Compound; Space group; Case; experimental value; Functional; Volume [Å³ per atom]
Ti3Ge; Cmcm; -; -; r2SCAN+rVV10; 15.8
YScCSe; P-6m2; -; -; DFT-LDA; 17.2
V5Ga; P2/m; -; -; HSE06 hybrid DFT; 13.3
MgTiRuIr; F-43m; -; -; r2SCAN+rVV10; 14.5
beta-brass (ZnCu); Pm-3m; -; volume 12.77 Å³/atom (diffraction); DFT (PBEsol); 12.3
Zn5Se4Te; R3m; -; -; DFT-LDA; 22.7
TaNb3; P2/m; -; -; DFT-LDA; 17.2
YSc2N; R-3m; -; -; rev-vdW-DF2; 19.3
Y2NO; C2/m; -; -; r2SCAN meta-GGA; 14.2
Ag2CuSnS4; I-4; -; -; HSE06 hybrid DFT; 22.4
MoNb2S6; R-3; -; -; r2SCAN+rVV10; 18.9
TaP; I41md; biaxially strained by +0.8% in the (001) plane; -; DFT-LDA; 15.4